formula; space group; system; theory; remark; result; experimental value
monoclinic Nb₂MgO₆; C2/m; -; r2SCAN; -; average volume per atom 12.4 Å^3/atom; Nb2MgO6 (Pbcn): volume = 11.31 Å³/atom (diffraction)
C54 TiSi2; Fddd; +1.6% biaxial strain in the (100) plane; r2SCAN; -; resistivity ρ at 300 K 12.7 uOhm cm; unstrained TiSi2 (Fddd): resistivity = 18 μΩ cm (298 K)
Föppl-structure LiO; -; +0.8% biaxial strain in the (0001) plane; mBJ; -; theoretical band gap 4.83 eV; unstrained LiO (P63/mmc): optical gap = 3.0 eV (powder, 295 K, UV/Vis diffuse reflectance)
orthorhombic Ir₆RuFe; Cmmm; -; MACE-MPA-0 (machine-learned potential); not the ground state; "G_VRH 214.5 GPa; isotropic Young's modulus in the Voigt–Reuss–Hill (VRH) scheme 539.2 GPa; highest Γ-point phonon frequency of the simulation cell 193.3 cm^-1; E_mix (ref. RuIr₃ and FeIr₃, both I4/mmm) 1.595 meV per atom; νH 0.257; vL (polycrystal) 5.845 km/s"; -